We ran r2SCAN+U on Mn2O(AsO4) (space group C2/c) and found that its calculated smallest direct gap is 0.86 eV.
We ran HSE06 hybrid DFT on YMgScZrO₆ (space group R3) and found that its calculated smallest direct gap is 6.41 eV and its calculated band gap with SOC is 6.35 eV.
We ran HSE06 hybrid DFT on Fr2KSb (space group F-43m) and found that its calculated smallest direct gap is 1.20 eV.
We ran HSE06 hybrid DFT on Cu₂MgSiSe₄ (space group I4̄) and found that its calculated smallest direct gap is 2.15 eV.
When PbNd₂Si₂Se₈ (space group Cc) is calculated with HSE06 hybrid DFT (remark: 4f levels left out), the calculated smallest direct gap is 2.63 eV and the calculated band gap with SOC is 2.22 eV.
We ran HSE06 hybrid DFT on Ag₂W₂O₇ (space group Cmc2₁) and found that its calculated smallest direct gap is 2.89 eV, its calculated band gap with SOC is 2.82 eV, its volumetric mass density is 7.76 g/cm3 and its energy relative to competing phases is 49 meV/atom.
We ran r2SCAN meta-GGA on P2O5 (space group Fdd2) and found that its calculated smallest direct gap is 6.41 eV.
When Ga₃SbAs₂ (space group Cc) is calculated with r2SCAN+rVV10, the calculated smallest direct gap is 0.72 eV.
We ran HSE06 hybrid DFT on Li₃FeN₂ (space group I4̄2d) and found that its calculated smallest direct gap is 3.24 eV, its volumetric mass density is 3.19 g/cm3 and its energy relative to competing phases is 9 meV/atom.
We ran HSE06+D3 on PNO₅ (space group Cc) and found that its calculated smallest direct gap is 6.44 eV and its volumetric mass density is 2.15 g/cm3.
When KF (rocksalt, Fm-3m) is measured, the band gap is 10.7 eV. When KF (space group F4̄3m) is calculated with r2SCAN meta-GGA, the calculated smallest direct gap is 5.96 eV.
We ran HSE06 hybrid DFT on Li₂CrNbO₄ (space group P6₃/mmc) and found that its calculated smallest direct gap is 2.63 eV.
When ZrO2 (monoclinic, P21/c) is measured, the smallest direct gap is 5.3 eV (electron energy loss spectroscopy). We ran r2SCAN+rVV10 on ZrO₂ (space group P2₁/m) (no spin) and found that its calculated smallest direct gap is 4.32 eV.
When ZnScO2 (space group P-6m2) is calculated with r2SCAN meta-GGA, the calculated smallest direct gap is 2.42 eV.
As measured, AlTaO4 (alumotantite, Pbcn) has a density of 7.47 g/cm³. We ran HSE06 hybrid DFT on AlTaO₄ (space group I4₁md) and found that its calculated smallest direct gap is 4.35 eV, its volumetric mass density is 7.32 g/cm3 and its energy relative to competing phases is 52 meV/atom.
We ran r2SCAN meta-GGA on ScInN₂ (space group P4/mmm) and found that its calculated smallest direct gap is 1.36 eV.
We ran r2SCAN+U on CuO (space group P42/mmc) and found that its calculated smallest direct gap is 1.36 eV.
We ran HSE06 hybrid DFT on MgZnBe4N4 (space group P2/m) and found that its calculated smallest direct gap is 5.10 eV.
When KTl₈SbTe₆ (space group I4/m) is calculated with HSE06 hybrid DFT, the calculated smallest direct gap is 1.11 eV.
When CuCdO₂ (space group C2/m) is calculated with r2SCANh, the calculated smallest direct gap is 1.97 eV, the volumetric mass density is 7.31 g/cm3 and the energy relative to competing phases is 50 meV/atom.
When ZnMnVN₃ (space group C222₁) is calculated with r2SCAN meta-GGA, the calculated smallest direct gap is 1.23 eV.
When Mg₆Bi₃As (space group R3̄) is calculated with HSE06 hybrid DFT, the calculated smallest direct gap is 0.75 eV.
When CdZnSn₂Sb₄ (space group I4̄) is calculated with r2SCAN+rVV10, the calculated smallest direct gap is 0.06 eV.
When SrZnTe₂ (space group P2₁/m) is calculated with r2SCAN meta-GGA, the calculated smallest direct gap is 1.29 eV.